Calculated properties

Task: estimate the HSE06 result for FeGe2SbO8 [Pm].
Answer: HSE06 band gap reduction on ferromagnetic spin alignment 0.72 eV and HSE06 band gap Eg for ferromagnetic ordering 2.16 eV

Q: What does r²SCAN give for PaFe4P12 [Im-3, cubic]?
A: The max. atomic moment is 0.77 μB, the spontaneous magnetization is 0.05 T and the energy of the lowest non-ferromagnetic order relative to the ferromagnetic state is 5 meV per magnetic atom.

Q: What does r²SCAN give for GdPt3 [Pm-3m]?
A: The net spin moment is 0.00 μ_B/atom.

Q: What does r2SCAN+U give for MnGeF8 [Imm2, orthorhombic]?
A: The ΔHf is -2.47 eV/atom.

Task: estimate the DD-r2SCANH result for CaBe(CO3)2 [C2221, orthorhombic].
Answer: theoretical band gap 10.07 eV

Task: estimate the r2SCAN+rVV10 result for Cs2CuPdCl5 [P4/mmm, tetragonal].
Answer: theoretical band gap 0.00 eV

Task: estimate the DD-r2SCANH with spin-orbit coupling result for Cs2Te [Pnma, orthorhombic].
Answer: theoretical band gap 3.37 eV
Experimentally, it has a band gap of 3.3 eV.

Q: What does r2SCAN+U give for Mg3FeO4 [R-3m, rhombohedral] (remark: the magnetic order is undecided)?
A: The max. atomic moment is 3.49 μB, the spontaneous magnetization is 0.61 T and the energy of the lowest non-ferromagnetic order relative to the ferromagnetic state is 0.0 meV per magnetic atom.

Task: estimate the PBE result for NaCa3VN4 [P-1].
Answer: cell volume per atom 15.3 Å³/atom

Task: estimate the r²SCAN result for Cu2MnGeTe4 [I-42m].
Answer: theoretical lowest direct bandgap 0.28 eV

Q: What does PBE give for Nb3IrB3 [Cmcm, orthorhombic]?
A: The crystal density is 9.97 g/cm3, the cohesion energy is 7.45 eV/atom and the D(EF) is 0.31 per eV per atom.

Q: What does r²SCAN give for LiMn3O4 [P-4m2, tetragonal]?
A: The theoretical band gap is 0.00 eV.

Q: What does r²SCAN give for Sc3Co2ZnC3 [Cccm, orthorhombic]?
A: The max. atomic moment is 1.31 μB, the spontaneous magnetization is 0.00 T, the magnitude of the spin polarisation P at the Fermi energy is 0.0 % and the energy of the lowest non-ferromagnetic order relative to the ferromagnetic state is -85 meV per magnetic atom.

Task: estimate the r²SCAN result for K2FeH6 [P-3m1, trigonal] (non-spin-polarized).
Answer: crystal density 2.27 g/cm3 and cohesion energy 2.19 eV/atom

Task: estimate the r²SCAN result for LiPd2GaO6 [C2/c, monoclinic].
Answer: crystal density 5.47 g/cm3 and cohesion energy 4.11 eV/atom

Q: What does r2SCAN+U give for LiCr2F6 [Cccm, orthorhombic]?
A: The ΔHf is -2.87 eV/atom.

Task: estimate the r2SCAN+U+rVV10 result for LiMnO2 [Cmc21].
Answer: net spin moment 0.00 μ_B/atom

Task: estimate the r²SCAN result for GdTi2B6 [P6/mmm, hexagonal].
Answer: net spin moment 0.80 μ_B/atom

Q: What does r²SCAN give for MgWO4 [Cmcm]?
A: The cell volume per atom is 13.2 Å³/atom.
In experiments on MgWO4 (P2/c), the volume is 11.00 Å³/atom (diffraction).

Task: estimate the HSE06+D3 result for FrBeHBr2 [P212121].
Answer: net spin moment 0.00 μ_B/atom

Task: estimate the r2SCAN0 result for LiBeF3 [Pbca].
Answer: theoretical lowest direct bandgap 12.16 eV, crystal density 2.66 g/cm3 and E_hull (compound itself excluded from the hull) -1 meV per atom

Q: What does r²SCAN give for Cu2ZnO4 [Fd-3m]?
A: The ΔHf is -0.93 eV/atom.

Q: What does r²SCAN give for Sn6SiO8 [F-43m, cubic]?
A: The crystal density is 5.19 g/cm3, the E_hull (compound itself excluded from the hull) is 54 meV per atom and the cohesion energy is 4.80 eV/atom.

Task: estimate the r²SCAN result for full-Heusler Co2VSi.
Answer: bulk modulus K 242 GPa

Task: estimate the r²SCAN result for Ba2PuPoO6 [C2/m].
Answer: ΔHf -2.65 eV/atom

Q: What does r²SCAN give for Mg2MnH7 [Pmn21, orthorhombic]?
A: The crystal density is 2.52 g/cm3, the E_hull (compound itself excluded from the hull) is -8 meV per atom and the cohesion energy is 2.52 eV/atom.

Q: What does r2SCAN+rVV10 give for KHgScTe3 [R3m, rhombohedral]?
A: The ΔHf is -1.01 eV/atom.

Q: What does r²SCAN give for Cs4K2Ni2O7 [C2/m, monoclinic]?
A: The cell volume per atom is 21.8 Å³/atom.

Q: What does HSE06 give for Mg2OsH6 [Fm-3m, cubic]?
A: The theoretical lowest direct bandgap is 4.66 eV.

Task: estimate the PBE result for BeNiAlN2 [R3m, rhombohedral].
Answer: shear elastic modulus 87 GPa and elastic modulus 220 GPa

Task: estimate the r²SCAN result for MnCrF4 [I4/mcm].
Answer: crystal density 4.31 g/cm3, E_hull (compound itself excluded from the hull) 35 meV per atom and cohesion energy 4.50 eV/atom

Q: What does HSE06 give for ZnAl3TiN5 [P3m1, trigonal]?
A: The theoretical lowest direct bandgap is 2.61 eV and the crystal density is 4.20 g/cm3.